## AlAsO4 (aluminium arsenate) (I-4)
CHGNet 0.3.0 (machine-learned potential) results
volume: 17.0 Å³ per atom
measured: AlAsO4 (P3121): volume = 13.68 Å³/atom (diffraction)

## NaCaScF6 (P3)
SevenNet-0 (machine-learned potential) results
volume: 11.7 Å³ per atom

## CsMgAgSe2 (Cmme)
r2SCAN results
volume: 30.5 Å³ per atom

## AgSn2 (R-3m)
PBEsol results
volume: 24.8 Å³ per atom

## intermetallic Ti2Mo (Fmmm)
optB86b-vdW results
volume: 16.2 Å³ per atom

## intermetallic Pd4Mo (R-3m)
r2SCAN results
volume: 15.0 Å³ per atom

## CuO (copper(II) oxide) (P42/mmc), under biaxial strain of +1.5% in the (100) plane
r2SCAN results
volume: 10.9 Å³ per atom
measured: unstrained CuO (C2/c): volume = 10.13 Å³/atom (diffraction)

## intermetallic TiRhIr2Al8 (P4/mmm)
optB88-vdW results
volume: 18.3 Å³ per atom

## strontium tin selenide (SrSnSe2) (Cm)
PET-OMAD-S (machine-learned potential) results
volume: 28.4 Å³ per atom

## intermetallic CaLaNi (I4mm)
MACE-MPA-0 (machine-learned potential) results
volume: 28.6 Å³ per atom

## Mg2SeTe (I-42d)
revTPSS results
volume: 30.1 Å³ per atom

## intermetallic CaOs2Al3 (P4/mmm)
TM results
volume: 16.3 Å³ per atom

## barium indium germanide (Ba2In3Ge) (R-3m)
r2SCAN results
volume: 29.5 Å³ per atom

## ordered NbS0.75Se1.25 (P3m1), uniaxial [1-100] strain of -1.2%
HSE06+D3(BJ) results
volume: 19.6 Å³ per atom

## intermetallic RuIr3 (Pm-3m)
OFR2 results
volume: 13.9 Å³ per atom

## Zr3IrCoNiAl3 (P-6)
HSE06 results
remark: doubtful: it relaxed to a cell whose proportions differ from the given one's by over 8%
volume: 16.1 Å³ per atom

## ordered Al0.5In1.5SnS (C2)
MACE-MPA-0 (machine-learned potential) results
volume: 29.8 Å³ per atom

## TaNbMn (Imma)
MACE-MPA-0 (machine-learned potential) results
volume: 15.8 Å³ per atom

## Zr3N (P6322)
HSE06 results
volume: 18.1 Å³ per atom

## CsRbGeF4Br2 (I-4m2)
TM results
volume: 26.2 Å³ per atom

## BaO4Br2 (Ccce)
PBEsol+D3(BJ) results
remark: doubtful: it relaxed to a cell whose proportions differ from the given one's by over 8%
volume: 17.1 Å³ per atom

## ordered BaHf0.5Zr0.5O3 (Fm-3m), pressure: 10 GPa
MS1 results
volume: 14.0 Å³ per atom

## intermetallic Mg2LaPd2 (Fmmm)
PBEsol results
volume: 21.0 Å³ per atom

## intermetallic Pt5Cd (Cmmm)
r2SCAN results
volume: 15.8 Å³ per atom

## ordered KAl0.5Ga0.5Te2 (I-42m)
SevenNet-0 (machine-learned potential) results
volume: 33.7 Å³ per atom

## In5Ga2As3Sb4 (R3m)
PET-MAD-S 1.6 (machine-learned potential) results
volume: 30.4 Å³ per atom

## Cd6SSe5 (C2/m)
r2SCAN results
volume: 22.5 Å³ per atom

## intermetallic Ti5Mo (P-1)
SevenNet-l3i5 (machine-learned potential) results
volume: 16.9 Å³ per atom

## Zr2N2S (I4/mmm)
r2SCAN+SOC results
volume: 20.6 Å³ per atom
measured: Zr2N2S (P-3m1): volume = 14.43 Å³/atom (diffraction)

## barium silver gold sulfide (BaAgAuS2) (Cmme)
r2SCAN+SOC results
volume: 23.3 Å³ per atom

## ordered CaSe0.8Te0.2 (I4/m), under biaxial strain of -1% in the (001) plane
PBEsol results
volume: 26.0 Å³ per atom

## copper chromium sulfide (Cu2CrS4) (I-42m)
vdW-DF-cx results
volume: 18.8 Å³ per atom